First-principles data

DFT (r2SCAN) run on Mg3Ni2PdGa3 [P-6, No. 174] finished: lattice constant a = 7.177 angstrom, c-axis length = 3.013 angstrom, crystallographic density Dx = 6.249 g/cm3, average nearest-neighbor distance ⟨dNN⟩ = 2.581 angstrom, shortest bond length from Ga to its first coordination sphere = 2.507 angstrom, maximum first-shell Ga–neighbour separation r_max = 3.013 angstrom
DFT (r2SCAN) run on W4Ni [I4/m, No. 87], (001) plane strained biaxially by -3% finished: lattice constant a = 6.641 angstrom, c-axis length = 3.349 angstrom, crystallographic density Dx = 17.86 g/cm3, average nearest-neighbor distance ⟨dNN⟩ = 2.648 angstrom, shortest bond length from Ni to its first coordination sphere = 2.673 angstrom, maximum first-shell Ni–neighbour separation r_max = 2.673 angstrom
DFT-PBEsol run on AgCuHgGeTe4 [C2, No. 5], chemically ordered, I-4 finished: lattice constant a = 8.860 angstrom, b lattice parameter = 12.05 angstrom, c-axis length = 6.266 angstrom, crystallographic density Dx = 6.703 g/cm3, average nearest-neighbor distance ⟨dNN⟩ = 2.608 angstrom
DFT (r2SCAN) run on SrNiGe2 [Cmcm, No. 63], (010) plane strained biaxially by -1.2% finished: lattice constant a = 4.353 angstrom, b lattice parameter = 17.34 angstrom, c-axis length = 4.128 angstrom, crystallographic density Dx = 6.216 g/cm3, average nearest-neighbor distance ⟨dNN⟩ = 2.591 angstrom, shortest bond length from Ge to its first coordination sphere = 2.384 angstrom; vs experiment: SrNiGe2 (Cmcm): a = 4.429, b = 17.42, c = 4.2 Å (single crystal, single-crystal X-ray diffraction, on the paper's own axes)
hybrid DFT (HSE06) run on CaBi2TiO6 [R3, No. 146], under 16 GPa pressure finished: lattice constant a = 5.662 angstrom, c-axis length = 13.28 angstrom, crystallographic density Dx = 8.131 g/cm3, average nearest-neighbor distance ⟨dNN⟩ = 2.018 angstrom, shortest bond length from O to its first coordination sphere = 1.872 angstrom, maximum first-shell O–neighbour separation r_max = 2.287 angstrom
HSE06+D3 run on C16H8F6O6S2 [P-1] finished: lattice constant a = 5.833 angstrom, b lattice parameter = 8.601 angstrom, c-axis length = 9.639 angstrom, crystallographic density Dx = 1.832 g/cm3, average nearest-neighbor distance ⟨dNN⟩ = 1.250 angstrom, shortest bond length from H to its first coordination sphere = 1.081 angstrom; vs experiment: a = 5.801, b = 8.592, c = 9.705 Å (single crystal, 100 K, single-crystal X-ray diffraction, on the paper's own axes)
hybrid DFT (HSE06) run on BaCu2O2 [I41/amd] finished: lattice constant a = 5.757 angstrom, c-axis length = 10.06 angstrom, crystallographic density Dx = 5.904 g/cm3, average nearest-neighbor distance ⟨dNN⟩ = 1.998 angstrom, shortest bond length from O to its first coordination sphere = 1.841 angstrom, maximum first-shell O–neighbour separation r_max = 1.841 angstrom; vs experiment: a = 5.722, c = 10.064 Å (diffraction)
DFT-PBEsol run on VReFe4 [F-43m, No. 216] finished: lattice constant a = 6.472 angstrom, crystallographic density Dx = 11.29 g/cm3, average nearest-neighbor distance ⟨dNN⟩ = 2.415 angstrom, shortest bond length from Re to its first coordination sphere = 2.684 angstrom, maximum first-shell Re–neighbour separation r_max = 2.802 angstrom
DFT-PBEsol run on RuSnPb [Ima2, No. 46] finished: lattice constant a = 5.786 angstrom, b lattice parameter = 6.492 angstrom, c-axis length = 6.470 angstrom, crystallographic density Dx = 11.67 g/cm3, average nearest-neighbor distance ⟨dNN⟩ = 2.797 angstrom
HSE06+D3 run on kawazulite (Bi2Te2Se), uniaxial strain ε = -1.5% along [1-100] finished: lattice constant a = 4.246 angstrom, c-axis length = 30.82 angstrom, crystallographic density Dx = 7.717 g/cm3, average nearest-neighbor distance ⟨dNN⟩ = 3.029 angstrom, shortest bond length from Se to its first coordination sphere = 3.077 angstrom, maximum first-shell Se–neighbour separation r_max = 3.086 angstrom; vs experiment: unstrained Bi2Te2Se (R-3m): a = 4.284, c = 29.669 Å (X-ray diffraction); unstrained Bi2Te2Se (kawazulite, R-3m): density = 8.08 g/cm³ (calculated from X-ray cell)
rVV10 run on C11H17NO3 [P1, No. 1], uniaxial strain ε = -0.75% along [001] finished: lattice constant a = 5.741 angstrom, b lattice parameter = 6.426 angstrom, c-axis length = 8.272 angstrom, crystallographic density Dx = 1.327 g/cm3, average nearest-neighbor distance ⟨dNN⟩ = 1.164 angstrom, shortest bond length from H to its first coordination sphere = 1.080 angstrom
rVV10 run on SnSe [P21/m, No. 11], uniaxial strain ε = -3% along [100] finished: lattice constant a = 4.266 angstrom, b lattice parameter = 4.381 angstrom, c-axis length = 6.380 angstrom, crystallographic density Dx = 5.852 g/cm3, average nearest-neighbor distance ⟨dNN⟩ = 2.770 angstrom, shortest bond length from Sn to its first coordination sphere = 2.770 angstrom; vs experiment: unstrained SnSe (Pnma): density = 6.2 g/cm³
DFT-PBEsol run on Co2NiCu3Sn2 [Pm], +1% uniaxial strain along [001] finished: lattice constant a = 4.610 angstrom, b lattice parameter = 4.217 angstrom, c-axis length = 5.368 angstrom, crystallographic density Dx = 9.620 g/cm3, average nearest-neighbor distance ⟨dNN⟩ = 2.548 angstrom, shortest bond length from Co to its first coordination sphere = 2.520 angstrom
r2SCAN+D3(BJ) run on 3R-Ta2CS2 [R-3m], +2% biaxial strain in the (0001) plane finished: lattice constant a = 3.339 angstrom, c-axis length = 25.21 angstrom, crystallographic density Dx = 8.963 g/cm3, average nearest-neighbor distance ⟨dNN⟩ = 2.347 angstrom, shortest bond length from C to its first coordination sphere = 2.252 angstrom, maximum first-shell C–neighbour separation r_max = 2.252 angstrom; vs experiment: unstrained Ta2CS2 (3-layer polytype, R-3m): a = 3.276, c = 25.62 Å (powder)
DFT (r2SCAN) run on B19 VPt, under 2.5 GPa pressure finished: lattice constant a = 4.368 angstrom, b lattice parameter = 2.676 angstrom, c-axis length = 4.764 angstrom, crystallographic density Dx = 14.67 g/cm3, average nearest-neighbor distance ⟨dNN⟩ = 2.658 angstrom, shortest bond length from V to its first coordination sphere = 2.658 angstrom; vs experiment: VPt (Pmma): a = 4.42 Å (on the paper's own axes)
DFT-PBEsol run on Pb4Sn2Se5Te [P3m1, No. 156], under 4 GPa pressure finished: lattice constant a = 4.218 angstrom, c-axis length = 20.73 angstrom, crystallographic density Dx = 8.260 g/cm3, average nearest-neighbor distance ⟨dNN⟩ = 2.963 angstrom, shortest bond length from Pb to its first coordination sphere = 2.981 angstrom, maximum first-shell Pb–neighbour separation r_max = 3.121 angstrom
DFT (r2SCAN) run on Th2FeSnN2As2 [P-4m2, No. 115] finished: lattice constant a = 4.049 angstrom, c-axis length = 9.594 angstrom, crystallographic density Dx = 8.619 g/cm3, average nearest-neighbor distance ⟨dNN⟩ = 2.542 angstrom
DFT (r2SCAN) run on ZrTi7Au2Ag2 [I4mm, No. 107], (001) plane strained biaxially by +0.75% finished: lattice constant a = 4.304 angstrom, c-axis length = 22.87 angstrom, crystallographic density Dx = 8.120 g/cm3, average nearest-neighbor distance ⟨dNN⟩ = 2.837 angstrom, shortest bond length from Zr to its first coordination sphere = 2.932 angstrom, maximum first-shell Zr–neighbour separation r_max = 3.045 angstrom
DFT-PBEsol run on RbTiPO5 [Pna21, No. 33] finished: lattice constant a = 12.96 angstrom, b lattice parameter = 6.505 angstrom, c-axis length = 10.57 angstrom, crystallographic density Dx = 3.644 g/cm3, average nearest-neighbor distance ⟨dNN⟩ = 1.760 angstrom, shortest bond length from P to its first coordination sphere = 1.534 angstrom; vs experiment: a = 12.963, b = 6.503, c = 10.562 Å (293 K, diffraction, on the paper's own axes), density = 3.6 g/cm³ (orthorhombic, single crystal)
DFT-PBEsol run on Y4Sc3 [I4/mmm, No. 139] finished: lattice constant a = 3.419 angstrom, c-axis length = 33.11 angstrom, crystallographic density Dx = 4.209 g/cm3, average nearest-neighbor distance ⟨dNN⟩ = 3.312 angstrom
DFT (r2SCAN) run on Zr2FeNi9 [P4/mmm, No. 123] finished: lattice constant a = 3.669 angstrom, c-axis length = 10.85 angstrom, crystallographic density Dx = 8.710 g/cm3, average nearest-neighbor distance ⟨dNN⟩ = 2.532 angstrom
DFT (r2SCAN) run on Al7P6Sb [Cm, No. 8] finished: lattice constant a = 13.05 angstrom, b lattice parameter = 3.939 angstrom, c-axis length = 11.81 angstrom, crystallographic density Dx = 2.729 g/cm3, average nearest-neighbor distance ⟨dNN⟩ = 2.386 angstrom, β angle of the conventional unit cell = 95.69 degrees
DFT (r2SCAN) run on Sn6S2SeTe3 [C2/m, No. 12] finished: lattice constant a = 7.510 angstrom, b lattice parameter = 13.02 angstrom, c-axis length = 7.459 angstrom, crystallographic density Dx = 5.988 g/cm3, average nearest-neighbor distance ⟨dNN⟩ = 2.995 angstrom, β angle of the conventional unit cell = 109.6 degrees
DFT-PBEsol run on Rh5Ni2 [I4/mmm, No. 139] finished: lattice constant a = 2.657 angstrom, c-axis length = 25.10 angstrom, crystallographic density Dx = 11.85 g/cm3, average nearest-neighbor distance ⟨dNN⟩ = 2.561 angstrom, shortest bond length from Rh to its first coordination sphere = 2.545 angstrom, maximum first-shell Rh–neighbour separation r_max = 2.675 angstrom